Calculated properties

In the lab, Ga0.6In0.4P (alloy, F-43m) shows a band gap of 1.85 eV (approximate; 30-35 nm film made by In ion implantation of GaP(111) and annealing). r²SCAN predicts that orthorhombic In2Ga3P5 (space group Imm2) (+1.6% biaxial strain in (100), no Poisson relaxation) has a computed band-gap energy of 1.24 eV. HSE predicts that PtCoGeSi (space group P4mm) has a computed band-gap energy of 0.00 eV. HSE06+D3(BJ) gives triclinic C8H9N3O2Se2 (space group P-1) a computed band-gap energy of 3.31 eV. HSE predicts that orthorhombic FeRuZn6 (space group Cmcm) (+1.5% [010]/[001] shear strain) has a computed band-gap energy of 0.00 eV. DD-RSH-CAM gives trigonal RbCdBiBr6 (space group P312) a computed band-gap energy of 5.52 eV. TASK gives orthorhombic C6H6O7 (space group P212121) (at 2 gigapascals) a computed band-gap energy of 5.33 eV. r²SCAN gives Li2CdSiSe4 (space group I-42m) a computed band-gap energy of 2.28 eV. When NiMoO4 (P2/c) is measured, the band gap is 1.7 eV (polycrystal, 295 K, optical reflectance edge). HSE gives wolframite-type NiMoO4 (space group P2/c) a computed band-gap energy of 3.10 eV. DFT-LDA gives trigonal Ti2Sn3S6Se4 (space group P3m1) (remark: doubtful: the gap is so narrow that the bands may be crossed or inverted) a computed band-gap energy of 0.04 eV. HSE12s+SOC gives tetragonal Sr4Au3Sb (space group I4/mmm) ((001) in-plane biaxial strain of -2%) a computed band-gap energy of 0.00 eV. PBEsol+SOC gives monoclinic Gd2Mn2O7 (space group C2/m) (under uniaxial strain of -3.6% in the [100] direction) a computed band-gap energy of 0.00 eV. MN12-SX gives monoclinic MgCd2Te3 (space group Cc) (uniaxial ε_[010] = +1%, ε⊥ = 0) a computed band-gap energy of 2.03 eV. PBE0-1/3 gives monoclinic Ba4Au2AsP (space group P2/m) a computed band-gap energy of 2.07 eV. mBEEF predicts that B2 PuTe has a computed band-gap energy of 0.00 eV. As measured, As2S2Se (amorphous) has an optical gap of 1.79 eV (298 K, photon energy where absorption coefficient is about 8 cm-1, optical transmission). B1WC predicts that rhombohedral As2S2Se (space group R3m) has a computed band-gap energy of 1.16 eV. HSE predicts that rhombohedral MgPb3SnTe5 (space group R3m) (R3m atomic arrangement with 29% mixed pairs) has a computed band-gap energy of 0.91 eV. DFT-LDA predicts that monoclinic Ga3AlN2As2 (space group Pm) (keeping the Ga3AlN2P2 lattice) has a computed band-gap energy of 0.00 eV. When BaIn2O4 (monoclinic, P21/c) is measured, the band gap is 2.8 eV (powder, diffuse reflectance). r²SCAN predicts that monoclinic BaIn2O4 (space group P21/m) has a computed band-gap energy of 2.77 eV. HSE06+D3 gives triclinic C4H5Cl3O3 (space group P-1) (at 6 gigapascals) a computed band-gap energy of 5.96 eV. r²SCAN gives monoclinic Cu2HgSiSeTe3 (space group Cm) (Cm atomic arrangement with 67% mixed pairs) a computed band-gap energy of 0.15 eV. mBEEF gives tetragonal U3Si2C2 (space group I4/mmm) a computed band-gap energy of 0.00 eV. HSE predicts that rhombohedral BaSrTl2I6 (space group R3) (under uniaxial strain of +3% in the [0001] direction) has a computed band-gap energy of 4.19 eV. r²SCAN gives AlB3As4 (space group R3m) a computed band-gap energy of 0.36 eV. Experimentally, InGaZnO4 (R-3m) has a band gap of 3.27 eV (powder, optical gap). r²SCAN predicts that InGaZnO4 (space group R3m) has a computed band-gap energy of 1.72 eV. HSE predicts that cubic Ni2GeS4 (space group Fd-3m) ((001) in-plane biaxial strain of -3%) (remark: doubtful: the cells may differ in a second way, such as a distortion that only some of them made, so their differences needn't come from the stated change) has a computed band-gap energy of 0.31 eV. BEEF-vdW predicts that rhombohedral SrB2PbO6 (space group R-3) has a computed band-gap energy of 1.72 eV. HSE predicts that orthorhombic Au2HgGeS4 (space group Pmn21) has a computed band-gap energy of 1.70 eV. DFT-LDA predicts that rhombohedral TaV2MoO6 (space group R3) ((0001) in-plane biaxial strain of -1.6%) has a computed band-gap energy of 0.00 eV. HSE predicts that ZnAl2O4 spinel (space group Fd-3m) (+1.2% biaxial strain in the (111) plane) has a computed band-gap energy of 5.69 eV. HSE gives hexagonal Cr2AlN (space group P63/mmc) a computed band-gap energy of 0.00 eV. evGW@r2SCAN predicts that orthorhombic BeZnSeTe (space group Pmm2) ((010) in-plane biaxial strain of -1%) has a computed band-gap energy of 2.77 eV. rev-vdW-DF2 gives MnAlCl6 (space group C2/m) a computed band-gap energy of 0.00 eV.